Simulation summary

## wurtzite InP (space group P63mc)
PET-OMAD-S+D3(BJ) (machine-learned potential) results
G_VRH: 30.22 GPa
Young's modulus E in the Hill approximation: 79.20 GPa
elastic stiffness constant C11: 111.0 GPa
elastic stiffness constant C12: 52.70 GPa
elastic stiffness constant C13: 42.49 GPa
elastic stiffness constant C33: 130.2 GPa
measured: InP (F-43m): shear modulus 33 GPa, Young's modulus 95 GPa (polycrystal)

## monoclinic Pb6SSe2Te3 (space group C2, No. 5)
PBE results
remark: doubtful
directional harmonic mean hole mass ⟨1/mh*⟩⁻¹: 0.149 mₑ

## trigonal CoPd2Si6 (space group P-3m1, No. 164)
MACE-MPA-0 (machine-learned potential) results
remark: doubtful: it relaxed to a cell whose proportions differ from the given one's by over 8%; without LO-TO splitting
maximum zone-center phonon frequency (no LO-TO splitting): 358 1/cm

## Ga4TeSe2S (space group P3m1)
GW (G0W0@PBEsol) results
calculated lowest direct bandgap: 1.053 eV

## Ga3AsSb2 (space group P3m1)
PBEsol results
volume: 27 Å³ per atom

## rhombohedral MgCdAlGa3Se8 (space group R3m, No. 160)
PBEsol results
remark: doubtful
directional harmonic mean hole mass ⟨1/mh*⟩⁻¹: 0.635 mₑ

## trigonal AuTlSeTe (space group P3m1, No. 156), at 2 GPa
WC results
volume: 30 Å³ per atom

## hexagonal ReRu3 (space group P63/mmc, No. 194), +2.25% biaxial strain in the (10-10) plane, other dimensions held
PBE results
DOS within ~0.2 eV of EF: 0.738 states/eV per atom

## rhombohedral octalithium plumbate (space group R-3, No. 148), +2.25% shear strain between [1-100] and [0001]
PBEsol results
lowest zone-centre optic mode frequency (negative when imaginary): 170.6 1/cm
mean electronic dielectric constant ε∞: 3.695
long-wavelength refractive index n∞ averaged over polarisation directions: 1.922

## rhombohedral AgFeC2O6 (space group R-3, No. 148), -3% uniaxial strain along [0001]
PBE results
remark: not the ground state
largest local spin magnetic moment μ_spin: 3.801 μB
total energy per atom referenced to zero strain: 1.595 meV per atom
stress along the uniaxial loading direction (positive for tension): -1.516 GPa

## willemite-II silicon nitride, -2.4% biaxial strain in the (111) plane
GFN1-xTB (tight binding) results
volume: 10 Å³ per atom
measured: unstrained Si3N4 (P63/m): volume 10.40 Å³/atom (295 K, diffraction)

## fluorite-type mercuric fluoride, at 2.5 GPa
LDA results
average electron effective mass: 0.27 mₑ

## rhombohedral MoRe3S4Te4 (space group R3m, No. 160)
PBE results
remark: doubtful
DOS within ~0.4 eV of EF: 0.254 states/eV per atom

## BiInSe3, ultrathin sheet, +2.4% uniaxial strain in its plane, at right angles to a shortest lattice vector
HSE06@PBE results
calculated band-gap energy: 1.2 eV

## monoclinic Hg3S2Se (space group C2, No. 5)
PBE+D4 results
ΔEf: -0.2 eV/atom

## hexagonal MoSeTe (space group P-6m2, No. 187)
GLLB-SC results
calculated lowest direct bandgap: 0.725 eV

## cubic Fe4Co3Pd (space group Im-3m, No. 229), +3% uniaxial strain along [111], other dimensions held
LDA results
magnetic moment: 2.0 μB/atom

## trigonal Y3Sc2AlN6 (space group P3m1, No. 156), P3m1 order with 14% unlike pairs
PET-MAD-S 1.6 (machine-learned potential) results
volume: 12 Å³ per atom

## body-centered cubic tungsten
r²SCAN results
DOS within ~0.2 eV of EF: 0.385 states/eV per atom
mean Fermi velocity ⟨vF⟩: 8.420 10⁵ m/s
G_VRH: 159.2 GPa
Young's modulus E in the Hill approximation: 408.2 GPa
elastic stiffness constant C11: 543.1 GPa
elastic stiffness constant C12: 196.8 GPa
measured: shear modulus 158 GPa, Young's modulus 407 GPa (bcc, 293 K), C11 523.3 GPa (single crystal, 300 K, adiabatic), C12 205 GPa (bcc)

## WMoSe4, ultrathin sheet
PBE0@PBE results
calculated lowest direct bandgap: 2.678 eV

## RuCo2PtSi8 (space group Pmmm), at 12 GPa
PBE results
calculated band-gap energy: 0.0 eV

## monoclinic ScGa3O6 (space group Cm, No. 8)
optB86b-vdW results
average electron effective mass: 0.29 mₑ

## InGaP2 (space group Cm)
PBE results
calculated lowest direct bandgap: 1.165 eV
measured: Ga0.5In0.5P (alloy, F-43m): band gap 1.9 eV (298 K, direct, random alloy (disordered Ga/In))

## cubic silver (space group Fm-3m, No. 225)
PBE results
volume: 18 Å³ per atom
measured: volume 17.05 Å³/atom (293 K, diffraction)